{"compound": "VMo₂Se₆", "space_group": "P-31m", "method": "r2SCAN+rVV10", "V/N [Å³/atom]": 20}
{"compound": "KHgO", "space_group": "C2/m", "method": "MACE-MPA-0 (machine-learned potential)", "V/N [Å³/atom]": 26}
{"compound": "AgZnTe2", "space_group": "Aem2", "method": "PBEsol", "V/N [Å³/atom]": 29}
{"compound": "Ti2Rh", "space_group": "I4/mmm", "system": "-3% uniaxial strain along [001]", "method": "PBEsol", "V/N [Å³/atom]": 15}
{"compound": "Zr₂VAu", "space_group": "P4/mmm", "method": "PBEsol", "V/N [Å³/atom]": 18}
{"compound": "bromoform (CHBr₃)", "space_group": "P6₃", "system": "at 2 GPa", "method": "HSE06+D3", "V/N [Å³/atom]": 22}
{"compound": "Ba6HfSn3O14", "space_group": "Amm2", "method": "PBEsol", "V/N [Å³/atom]": 15}
{"compound": "AuVO₃", "space_group": "R-3", "method": "LDA+U", "V/N [Å³/atom]": 12}
{"compound": "La₂Ni₃", "space_group": "Cmce", "system": "+2% strain applied along the [001] axis", "method": "r2SCAN", "V/N [Å³/atom]": 19, "measured": "unstrained La2Ni3 (Cmce): volume 19.68 Å³/atom (diffraction)"}
{"compound": "PdNi₅Te₆Se₂", "space_group": "R3m", "method": "r2SCAN", "V/N [Å³/atom]": 21}
{"compound": "TaTi2Si2C5", "space_group": "P3m1", "method": "MACE-MPA-0 (machine-learned potential)", "V/N [Å³/atom]": 12}
{"compound": "CaMg₂Hf₉O₃", "space_group": "P-3m1", "method": "PBEsol", "V/N [Å³/atom]": 18}
{"compound": "Ta₄FeP", "space_group": "P4/mcc", "system": "ε_biax = -1.2% in the (001) plane", "method": "PBEsol", "V/N [Å³/atom]": 15}
{"compound": "Ba₅Ga₅Sn", "space_group": "P-6m2", "system": "ε_biax = +3.6% in the (0001) plane", "method": "PBEsol", "V/N [Å³/atom]": 31}
{"compound": "CuFeBi", "space_group": "P4/nmm", "system": "+1.6% strain applied along the [001] axis", "method": "PET-OMat-S (machine-learned potential)", "V/N [Å³/atom]": 18}
{"compound": "Cd3S2Te", "space_group": "Cm", "system": "P1 order", "method": "MACE-MPA-0+D3(BJ) (machine-learned potential)", "V/N [Å³/atom]": 28}